HSE06 run on monoclinic Zn₆S₄SeTe (space group Cm) finished: lattice parameter a = 13.12 Å, unit-cell edge length b = 3.959 Å, cell length c = 11.16 Å
r2SCAN run on orthorhombic CN (space group Pnnm) finished: lattice parameter a = 3.933 Å, unit-cell edge length b = 5.293 Å, cell length c = 2.363 Å; vs measured: a = 3.935 Å (single crystal, synchrotron single-crystal XRD, on the paper's own axes)
r2SCAN run on cubic magnesium hexafluorozirconate finished: lattice parameter a = 7.980 Å
r2SCAN run on chalcopyrite silver aluminum selenide (space group I4̄2d), Fe substitutional on Al (Fe_Al), 1 out of 8 finished: lattice parameter a = 5.994 Å, cell length c = 10.96 Å, ⟨d_NN⟩ (dopant site, 4-fold coordination) = 2.400 Å, change in average atomic volume = -0.033 %
r2SCAN+D3(BJ) run on rhombohedral Mo₂Nb₂O₁₁ (space group R3̄m), W substitutional on Mo (W_Mo), 1 out of 4 finished: lattice parameter a = 5.645 Å, cell length c = 25.10 Å, ⟨d_NN⟩ (dopant site, 4-fold coordination) = 1.774 Å, change in average atomic volume = 0.119 %
r2SCAN run on CdZn2O3 (space group Pm) finished: lattice parameter a = 5.787 Å, unit-cell edge length b = 3.315 Å, cell length c = 8.215 Å, conventional-cell β = 90.33 deg
HSE06 run on Ca2MgS3 (space group Immm) finished: lattice parameter a = 3.898 Å, unit-cell edge length b = 5.593 Å, cell length c = 11.72 Å, mass per unit volume = 2.609 g/cm3, nearest-neighbor distance averaged over all atoms = 2.712 Å, minimum interatomic distance = 2.660 Å
r2SCAN run on γ-vanadium dihydride finished: lattice parameter a = 4.187 Å; vs measured: a = 4.27 Å (γ, fcc)
r2SCAN run on orthorhombic NiPt₃ (space group Pmmm) finished: lattice parameter a = 2.743 Å, unit-cell edge length b = 3.804 Å, cell length c = 5.500 Å, mass per unit volume = 18.64 g/cm3, nearest-neighbor distance averaged over all atoms = 2.674 Å, minimum interatomic distance = 2.632 Å
PBEsol run on orthorhombic Zn₄As₂Se (space group Cmcm), Al substitutional on Zn (Al_Zn) (4-fold site), 1 out of 16 finished: lattice parameter a = 6.471 Å, unit-cell edge length b = 11.18 Å, cell length c = 8.020 Å, ⟨d_NN⟩ (dopant site, 4-fold coordination) = 2.479 Å, change in average atomic volume = 0.134 %
HSE06 run on monoclinic ZnBeTe₂ (space group Cm) finished: lattice parameter a = 13.77 Å, unit-cell edge length b = 4.150 Å, cell length c = 7.241 Å, mass per unit volume = 5.370 g/cm3, nearest-neighbor distance averaged over all atoms = 2.495 Å, conventional-cell β = 99.67 deg
PBEsol run on scheelite-type LuVO4 (space group I41/a), Gd substituting for V, 1 in 4 finished: lattice parameter a = 5.100 Å, cell length c = 10.88 Å, ⟨d_NN⟩ (dopant site, 4-fold coordination) = 2.140 Å, change in average atomic volume = 5.439 %